Computed values

| Compound | Space group | System | experiment | Functional | Remark | Result |
|---|---|---|---|---|---|---|
| tetragonal AlW₂Mo₃ | P4/mmm | - | - | GGA-PBEsol | - | bulk modulus B 243 GPa |
| HfZr3Ag2 | P4mm | - | - | r²SCAN | without LO-TO splitting | maximum zone-center phonon frequency (no LO-TO splitting) 205 cm^-1 |
| rhombohedral PtBa₂ | R-3m | - | - | LAK | doubtful: it includes the strain energy of another functional's geometry | heat of formation -0.82 eV per atom |
| rhombohedral BiCd₂ScO₆ | R3 | - | - | r²SCAN | - | static εr 18.3 |
| NbW2TiC4 | Cmm2 | - | - | r²SCAN | - | electrical resistivity at 300 K 78.0 micro-ohm cm |
| rhombohedral Mo₂VTi₂ | R-3m | - | - | GGA-PBEsol | - | bulk modulus B 184 GPa |
| tetragonal NiHfY | P4/nmm | - | - | PET-OMat-S (machine-learned potential) | - | lowest q = 0 optical phonon frequency ν_opt (minus sign if imaginary) 79.24 cm^-1 |
| trigonal WMoSi₂C₄ | P3m1 | - | - | r²SCAN | - | heat of formation 0.13 eV per atom |
| hexagonal GaTe | P63/mmc | - | - | LDA | - | DOS within ~0.2 eV of EF 0.018 states/eV per atom |
| cubic barium aluminum niobate (Ba₂AlNbO₆) | Fm-3m | -1.2% strain applied along the [111] axis | - | DSH | - | theoretical minimum vertical band gap 5.540 eV |
| cubic ordered Hg₀.₂₅Zn₀.₇₅S | P-43m | - | - | MS2 | - | mean atomic volume 21.1 Å³/atom |
| tetragonal AgHf₅ | P4/mmm | - | - | LDA | - | DOS within ~0.2 eV of EF 1.000 states/eV per atom |
| tetragonal Hg₂OTe | I-42d | - | - | TM | - | theoretical band gap Eg 0.00 eV |
| rhombohedral ordered Sn₀.₃₇₅Si₀.₁₂₅Ge₀.₅ | R3m | - | - | r2SCAN-L | - | DOS within ~0.2 eV of EF 0.117 states/eV per atom |
| tetragonal Ga₂SbBi | I-42d | - | - | LDA | - | DOS within ~0.2 eV of EF 0.031 states/eV per atom |
| tetragonal SnScMg₂ | P4/mmm | - | - | LDA | - | DOS within ~0.2 eV of EF 0.369 states/eV per atom; mean Fermi velocity ⟨vF⟩ 6.385 10⁵ m/s; G_VRH 47.58 GPa; VRH Young's modulus 114.8 GPa; C11 117.4 GPa; C12 56.92 GPa |
| Ta2AuSi | P4/mmm | - | - | PET-OMat-S (machine-learned potential) | - | mean atomic volume 16.4 Å³/atom |
| WAlO4 | C2/m | -1% biaxial strain in the (001) plane | unstrained WAlO4 (C2/m): volume 9.78 Å³/atom (diffraction) | PET-OMAD-S+D3(BJ) (machine-learned potential) | - | mean atomic volume 9.7 Å³/atom |
| orthorhombic silicon(IV) sulfide | - | +5.4% [100]/[010] shear strain | - | DSH | doubtful: differences from other cells or methods may come from unequal k-meshes, smearings or other settings | theoretical band gap Eg 4.72 eV |
| orthorhombic LiNO₂ | Imm2 | - | - | HSE | - | theoretical band gap Eg 4.12 eV |
| tetragonal Zr₂N | P4₂/mnm | - | - | GGA-PBEsol | without LO-TO splitting | maximum zone-center phonon frequency (no LO-TO splitting) 554 cm^-1 |
| monoclinic ScLuSi₂O₇ | C2 | - | - | GGA-PBEsol | - | bulk modulus B 158 GPa |
| Ru2Ge3 | P-4c2 | at 6 GPa | - | HSE | - | change in cell volume -2.901 % |
| rhombohedral SnAg₅ | R32 | - | - | GGA-PBEsol | - | lowest q = 0 optical phonon frequency ν_opt (minus sign if imaginary) 70.73 cm^-1; phonon-limited basal-plane resistivity at 300 K 9.259 micro-ohm cm; phonon contribution to the c-axis resistivity at 300 K 8.578 micro-ohm cm; EPC constant λ 0.303; electronic mean free path at T = 300 K 15.43 nm |